Calculated properties

When Sr2CoWO6 [P21/c] is calculated with PBEsol, the lattice parameter a is 5.565 Å, the length of lattice vector b is 5.537 Å and the c lattice constant is 9.606 Å. In the lab, it shows a = 5.613 Å (2 K, neutron powder diffraction, on the paper's own axes).

We ran r2SCAN on a (010) film of MgPdF4 (about 13 Å thick ({110} on the underlying tetragonal axes), with Br for the outermost F) and found that its work function Φ is 6.95 eV.

When a Zn<sub>Ni</sub> center in TiNiAg [No. 107] (1 in 9) is calculated with PBEsol+DMFT, the largest long-lived d-shell local moment in the paramagnetic state is 0.140 μB and the largest instantaneous d-electron local moment is 1.663 μB.

When the LaIrAl<sub>3</sub>(100) surface [No. 107] (10.7 Å film) is calculated with vdW-DF-C09, the mean density of states in a window of roughly ±0.2 eV centred on E<sub>F</sub> is 0.724 states/eV per atom.